Calculated properties

At the hybrid DFT (HSE06) level, ordered Ge0.9Si0.1 [No. 82] shows a theoretical widest band gap in the vicinity of the Fermi level of 0.882 eV and a theoretical energy separation between the highest filled and lowest empty states of 0.882 eV. At the DFT (r2SCAN) level, a (101)-oriented Sc5ZrIn4 surface [No. 123] (9.7 Å thick film) shows an average nearest-neighbour interatomic distance of 3.041 angstrom, a height difference between the highest and lowest nuclei in the film of 9.197 angstrom and a minimum nearest-neighbour distance of 2.979 angstrom. At the r2SCAN+SOC level, a neutral Mo-on-Hf antisite (MoHf) (9-fold site) in Hf2TaMoSi2 [No. 26] (relative to the pure elements, supercell of 24 atoms) shows an energy of formation of 1.9 eV. According to DFT (r2SCAN), the (001) surface of beta-PtO2 [Pnnm] (7.9 Å film) has an average nearest-neighbour interatomic distance of 1.961 angstrom, a height difference between the highest and lowest nuclei in the film of 6.390 angstrom and a minimum nearest-neighbour distance of 1.938 angstrom. According to r2SCAN0, an In dopant on a Sn site (InSn) in cadmium metastannate [No. 11] (1 out of 6) (remark: doubtful) has a theoretical widest band gap in the vicinity of the Fermi level of 1.627 eV. When undoped CdSnO3 (Pnma) is measured, the band gap is 3.0 eV (powder). According to HISS, a neutral Rh-on-Au antisite (RhAu) in Nb6RhAu [No. 200] (periodic cell with 32 atoms) has a mean density of states in a window of roughly ±0.4 eV centred on EF of 0.722 states/eV per atom. According to optPBE-vdW, La4AsPSe2 [No. 5] has a mean density of states in a window of roughly ±0.4 eV centred on EF of 0.455 states/eV per atom. At the hybrid DFT (HSE06) level, a Ga dopant on a Fe site (GaFe) in Li2FeBr4 [No. 65] (1 out of 4) shows a lattice parameter a of 7.835 angstrom, a lattice parameter b of 10.99 angstrom, a unit cell dimension c of 3.865 angstrom, a doped-site bond distance d_avg, averaged over the 6 nearest neighbours of 2.746 angstrom and a change in average atomic volume of 0.835 %.